Simulation summary

crystal, space group, system, method, remark, theoretical band-gap energy [eV], observed
SnPtS₂Se₂, "C2/m, monoclinic", "two-dimensional crystal, 1 layer", PBE+D3(BJ), -, 0.74, -
NiCu, Pm-3m, "(110) surface, 9.8 Å film", PBEsol, -, 0.00, -
Hg₂ZnTe₃(010) surface, "Imm2, orthorhombic", 13.8 Å film, PBEsol, -, 0.55, -
Hf₃ZrS₄Se₄, "Pm, monoclinic", "two-dimensional crystal, 1 layer", HSE06, -, 1.37, -
ordered Si₀.₅Sn₀.₂₅Ge₀.₂₅, "P-4m2, tetragonal", -, HSE06@PBE, -, 0.67, -
Ni₄As₃Bi(100) surface, "Imm2, orthorhombic", 5.5 Å film, LDA, -, 0.00, -
L10 FePd, P4/mmm, "(110) surface, 9.6 Å film", PBE, -, 0.00, -
monoclinic GaTe, C2/m, -, PBE+D3, -, 0.76, band gap 1.65 eV (room-temperature photoluminescence peak)
TiSeTe, "P3m1, trigonal", -, PBE+rVV10L, -, 0.00, -
fergusonite YNbO₄(110) surface, -, 4.8 Å film, HSE06@PBE, -, 5.79, bulk YNbO4 (C2/c): optical gap 4.3 eV (luminescence excitation spectrum)
ordered Cd₀.₆Hg₀.₄Te, "I-4m2, tetragonal", -, PBE+D4, -, 0.24, -
diamond cubic Si, Fd-3m, "(111) surface, 12.5 Å film, hydrogen-capped", PBE0@PBE, -, 2.24, "bulk Si (diamond structure, Fd-3m): band gap 1.12 eV"
NaCl, -, "(110) film, about 8 Å thick, with K for the outermost Na", HSE06@PBE, -, 5.58, -
2H-SnS₂, -, "two-dimensional crystal, 2 layers", PBE+D3, -, 1.50, SnS2 (P-3m1): band gap 2.27 eV (monolayer)
Rh, Fm-3m, "(110) surface, 6.7 Å film", PBE, -, 0.00, "bulk Rh (Fm-3m): band gap 0 eV (a metal, no gap)"
Pb₄SnSe₅(11-20) surface, "R-3m, rhombohedral", 8.6 Å film, r2SCAN, -, 1.06, -
HfTeHF, "Pmmm, orthorhombic", -, HSE06, -, 0.00, -
Ge₂BiSbTe₅(010) surface, "Cm, monoclinic", 12.3 Å film, HSE06, "doubtful: the k-mesh, or the interpolation on it, may be too coarse", 1.20, -
MgCd₂SeTe₂(010) surface, "Cm, monoclinic", 11.2 Å film, PBE, -, 1.68, -
ordered Ge₀.₅Si₀.₅O₂(010) surface, "Cc, monoclinic", 13.3 Å film, PBE, -, 1.37, -
KRb₃F₂Cl₂, "Pm, monoclinic", -, HSE06@PBE, -, 6.29, -
Al₄In₂P₂As₃Sb, "Cm, monoclinic", -, rev-vdW-DF2, -, 0.73, -
KYF2I2, R3m, -, HSE06, -, 1.24, -
Cd₃F₂Br₄, "I4/mmm, tetragonal", -, HSE06@PBE, -, 2.78, -